Calculated properties

Within HSE, B2 ruthenium aluminide is found to have an a of 2.970 Å. In experiments on it, a = 2.992 Å (quoted from Fleischer et al.).
Within HSE06+D3, NiGd (space group Cmcm) is found to have a spin contribution to the Gd magnetic moment of 7.12 μB and a spin contribution to the Ni magnetic moment of 0.13 μB. Experimentally, it has an ordered moment of 0.12 μB (for Ni, roughly, spin and orbital parts together, opposite to the Gd moments, at 25 K, by x-ray magnetic circular dichroism, on a polycrystal).
Within r²SCAN+rVV10, alpha-phosphorus sesquisulfide (space group Pnma) is found to have a cell volume per atom of 24.5 Å^3/atom. Experiment gives it a volume of 24.29 Å³/atom (diffraction).
Within optB88-vdW, Lu5Si3 (space group P6_3/mcm) is found to have a formation energy per atom of -0.69 eV per atom.
AlB2-type zirconium diboride was studied in LAK, where its a equals 3.184 Å and its c-axis lattice parameter equals 3.576 Å. When it is measured, a = 3.168, c = 3.523 Å (hexagonal).
SbSeI (space group Pnma) was studied in PBE0, where its cell volume per atom equals 34.6 Å^3/atom. Experiment gives it a volume of 31.15 Å³/atom (diffraction).
Within vdW-DF-cx, LaCsP4O12 (space group P2_1) is found to have an a of 7.241 Å, a unit cell dimension b of 9.318 Å, a c-axis lattice parameter of 8.855 Å and a unit cell parameter beta of 99.34 deg.
thiospinel iron chromium sulfide was studied in PBE+U, where its spin contribution to the Fe magnetic moment equals 3.41 μB and its spin contribution to the Cr magnetic moment equals 2.99 μB. Measurements on it find an ordered moment of 4.2 μB (for Fe, at 4.2 K, by neutron diffraction, on a powder) and an ordered moment of 2.9 μB (for Cr, 4.2 K, neutron powder diffraction).
indium arsenide (InAs) was studied in GGA-PBE, where its formation energy per atom equals -0.24 eV per atom. Measurements on it find a formation enthalpy of -58.6 kJ/mol (298 K).
dolomite calcium magnesium carbonate was studied in r²SCAN+D4, where its formation energy per atom equals -2.37 eV per atom. As measured, it has a formation enthalpy of -2324.5 kJ/mol (dolomite, 298 K, calorimetry).
orthorhombic iodine was studied in optB86b-vdW, where its a equals 7.321 Å, its unit cell dimension b equals 4.515 Å and its c-axis lattice parameter equals 9.687 Å. Experimentally, it has a = 7.265, c = 9.791 Å (on the paper's own axes).
Within PBE0, Ti3GeC2 (space group P63/mmc) is found to have a G_iso of 141 GPa, an E (polycrystalline average) of 342 GPa, an aggregate Poisson's ratio of 0.208, a C11 of 384 GPa, a C12 of 119 GPa and a C13 of 96.9 GPa. In experiments on it, the shear modulus is 141 GPa (speed of sound), the Young's modulus is 343 GPa (312 MAX phase) and the Poisson's ratio is 0.19.
C15 V2Ta (space group Fd-3m) was studied in vdW-DF2, where its a equals 7.241 Å. In the lab, it shows a = 7.16 Å (diffraction).
Au2Ho (space group I4/mmm) was studied in r²SCAN, where its cell volume per atom equals 20.4 Å^3/atom. Measurements on it find a volume of 20.15 Å³/atom (diffraction).
Tb2Ba3P4S16 (space group Pbcn) (on the r2SCAN structure) was studied in B3LYP (remark: 4f levels left out), where its calculated direct gap Eg^dir equals 3.80 eV.
Within r²SCAN-L, cubic cesium lead chloride (space group Pm-3m) is found to have a formation energy per atom of -1.72 eV per atom.